Computed values

Crystal	Space group	Case	Theory	Average volume per atom [Å³ per atom]	experiment
dolomite (CaMgC$_2$O$_6$)	-	-0.8% [11$\bar{2}$0] uniaxial strain	PBEsol	10.6	unstrained CaMgC2O6 (R-3): volume 10.69 Å³/atom (diffraction)
cubic perovskite CaVO$_3$	-	-	AM05+U	11.0	-
ScPt2Ga7	I4/mmm	-	r²SCAN	17.3	-
BaSiP2O8	C2/m	-	PBEsol	12.4	-
rhombohedral ordered Zr$_{0.5}$Ti$_{0.5}$PdSi	#160	biaxial ε$_∥$ = +2.4%, (11$\bar{2}$0) plane	r²SCAN-L	18.3	-
orthorhombic Eu$_2$CuAu$_3$Sn$_4$	#21	-	PBEsol	23.2	-
monoclinic Lu$_6$O$_3$N$_2$	#12	-	PET-MAD-S 1.6 (machine-learned potential)	14.5	-
orthorhombic V$_2$MoSn	#40	biaxial ε$_∥$ = +0.75%, (010) plane	r²SCAN	15.6	-